{"compound": "RbCdSb", "space_group": "P4/nmm, no. 129", "method": "DFT (PBEsol)", "remark": "without LO-TO splitting", "top optical phonon [cm-1]": 143}
{"compound": "Mo2C", "space_group": "Pbcn", "method": "DFT (PBEsol)", "lattice constant a [Å]": 4.705, "lattice constant b [Å]": 6.005, "lattice constant c [Å]": 5.172, "density [g/cm³]": 9.268, "mean distance to the nearest neighbour [Å]": 2.083, "measured": "a = 4.737, b = 6.032, c = 5.202 Å (powder XRD, on the paper's own axes), density 9.18 g/cm³ (β, orthorhombic)"}
{"compound": "LuBa₂Cu₃O₆", "space_group": "P4/mmm, no. 123", "system": "+2% biaxial strain in the (110) plane", "method": "DFT-LDA", "density of states within about 0.4 eV of the Fermi level [states/eV per atom]": 0.414}
{"compound": "Pt4Ni2Ge2Si", "space_group": "Amm2", "system": "-3% biaxial strain in the (001) plane, other dimensions held", "method": "PET-OMat-S (machine-learned potential)", "energy relative to the unstrained cell [meV/atom]": 33.18, "mean in-plane stress, positive in tension [GPa]": -13.39}